Calculations on Cd3ZnSe4 [P21] (+1.5% uniaxial strain along [001], other dimensions held) with PBE yield a calculated E$_g$ of 0.8 eV.
Calculations on GaCuAuLi [F-43m, #216] with PET-OMat-S (machine-learned potential) (remark: without LO-TO splitting) yield a maximum zone-center phonon frequency (no LO-TO splitting) of 368 cm-1.
With PBEsol, we obtain for Al$_2$O$_3$ [R-3, #148] (+1% uniaxial strain along [0001]) (remark: without LO-TO splitting) a maximum zone-center phonon frequency (no LO-TO splitting) of 721 cm-1. When unstrained Al2O3 (corundum, R-3c) is measured, the highest zone-centre phonon is 751 cm⁻¹ (ceramic, Raman backscattering).
With LDA, we obtain for Sn$_4$Ni$_3$Pd [Pm, #6] (+3% biaxial strain in the (100) plane, other dimensions held) a DOS within ~0.2 eV of E$_F$ of 0.316 states/eV per atom and an average in-plane stress (tensile positive) of 6.566 GPa.
With PET-OMat-S (machine-learned potential), we obtain for ReSb4 [P-1] (-0.5% biaxial strain in the (100) plane) a volume per atom of 27 Å³/atom.
Calculations on GaIn$_3$Se$_3$S [P3m1, #156] with r²SCAN+rVV10 yield a bulk modulus of 29 GPa.
Calculations on Zr$_2$PbSrO$_6$ [I-42m, #121] (-3% biaxial strain in the (001) plane) with HSE03 yield a calculated minimum direct band gap of 4.295 eV.
Calculations on wurtzite InAs [P63mc] (+1% uniaxial strain along [1-100]) with PBE (remark: without LO-TO splitting) yield a maximum zone-center phonon frequency (no LO-TO splitting) of 200 cm-1. Experimentally, InAs (P63mc) has a highest zone-centre phonon of 217.2 cm⁻¹ (nanostructure, 78 K, Raman scattering).
With PBE, we obtain for In$_2$SrP$_2$ [P6$_3$/mmc, #194] (+3% uniaxial strain along [0001], other dimensions held) a directionally averaged hole effective mass (harmonic mean) of 0.094 m₀.
Calculations on MnLi$_2$N$_2$ [P-3m1, #164] (+1.5% uniaxial strain along [1-100]) with optB86b-vdW+U yield a calculated E$_g$ of 0.7 eV.
Calculations on WRuIrPt [Pmm2] with r²SCAN yield a ρ of 19.07 g/cm3, a mean nearest-neighbour (NN) spacing of 2.705 Å, a unit cell dimension a of 2.761 Å, a b lattice parameter of 4.400 Å, a unit cell dimension c of 4.818 Å and a mean distance d$_{avg}$ of the 12 nearest atoms from the Ru site of 2.739 Å.
Calculations on MoWS$_2$Se$_2$ [P3m1, #156] (-1.2% biaxial strain in the (0001) plane) with HSE06@PBE yield a calculated E$_g$ of 1.1 eV. When MoWS2Se2 (alloy, P63/mmc) is measured, the optical gap is 1.74 eV (nanostructure, UV-Vis absorbance).